Computed values

With DFT-HSE06, we obtain for chromic oxide in R32 a volume per atom of 10 Å3/atom. As measured, Cr2O3 (R-3c) has a volume of 9.66 Å³/atom (diffraction). Calculations on CaLaCo2N2 in P-4m2 with DFT-r2SCAN yield a volume per atom of 16 Å3/atom. Calculations on ScTi3Sb4 in C2/m with r2SCAN+rVV10 yield a volume per atom of 23 Å3/atom. With r2SCAN+rVV10, we obtain for B24C3O2 in Cm a volume per atom of 7 Å3/atom. Calculations on YCoTiI7 in P-1 with r2SCAN+U+rVV10 yield a volume per atom of 40 Å3/atom. With r2SCAN+rVV10, we obtain for CuBiSb2 in P-3 a volume per atom of 27 Å3/atom. Calculations on TiNbMn4 in P63mc with DFT-r2SCAN yield a volume per atom of 14 Å3/atom. Calculations on BiAlO3 in P-1 with DFT-r2SCAN yield a volume per atom of 15 Å3/atom. Calculations on Na26Al2P6Te7 in P-3 with SCAN yield a volume per atom of 27 Å3/atom. Calculations on ScIn2N3 in Cmc21 with DFT-r2SCAN yield a volume per atom of 15 Å3/atom. Calculations on Mn4Pd in I4/m with DFT-r2SCAN yield a volume per atom of 15 Å3/atom. With r2SCAN+rVV10, we obtain for TaMnFe3Ge in P63mc a volume per atom of 13 Å3/atom. Calculations on YBi2SbTe6 in P4/mmm with r2SCAN+rVV10 yield a volume per atom of 36 Å3/atom. With r2SCAN+rVV10, we obtain for SrHgS2 in R-3m a volume per atom of 33 Å3/atom. Calculations on Sc3N2 in P-3m1 (non-spin-polarized) with DFT-r2SCAN yield a volume per atom of 14 Å3/atom. Calculations on Ta2Mo2C3 in R-3m with DFT-r2SCAN yield a volume per atom of 12 Å3/atom. Calculations on Zr6AlGe in Cm with DFT-r2SCAN yield a volume per atom of 21 Å3/atom. With r2SCAN+rVV10, we obtain for Sn3GeTe4 in R3m a volume per atom of 31 Å3/atom. With DFT-PBEsol, we obtain for CoPd2Se2 in Ibam a volume per atom of 15 Å3/atom. With DFT-r2SCAN, we obtain for CsRuO3(ClO3) in R-3m a volume per atom of 20 Å3/atom. With r2SCAN+rVV10, we obtain for InSnSiN3 in Pmn21 a volume per atom of 14 Å3/atom. Calculations on Mn4Cu2Au2N in I4/mmm with DFT-r2SCAN yield a volume per atom of 14 Å3/atom. Calculations on CaGa2WTe6 in P-1 with DFT-r2SCAN yield a volume per atom of 33 Å3/atom. With r2SCAN+rVV10, we obtain for CuPI5 in P3 a volume per atom of 37 Å3/atom. With DFT-r2SCAN, we obtain for Cs2Au2HgBi2 in C2/m a volume per atom of 46 Å3/atom. Calculations on Mg2WO5 in P-1 (non-spin-polarized) with r2SCAN+U yield a volume per atom of 11 Å3/atom. Calculations on Cu2FeAlO4 in R-3m with r2SCAN+U yield a volume per atom of 11 Å3/atom. Calculations on AuSb4P5 in P21 with r2SCAN+rVV10 yield a volume per atom of 24 Å3/atom. With r2SCAN+D4, we obtain for elemental sulfur in C2/c a volume per atom of 26 Å3/atom. Measurements on S (Fddd) find a volume of 25.76 Å³/atom (298 K, diffraction). With DFT-r2SCAN, we obtain for Co2In2Si3 in P63/mmc a volume per atom of 15 Å3/atom. Calculations on LiTmTa5 in P4mm with DFT-r2SCAN yield a volume per atom of 20 Å3/atom. Calculations on Hf3TiN5 in C2/m with DFT-r2SCAN yield a volume per atom of 11 Å3/atom.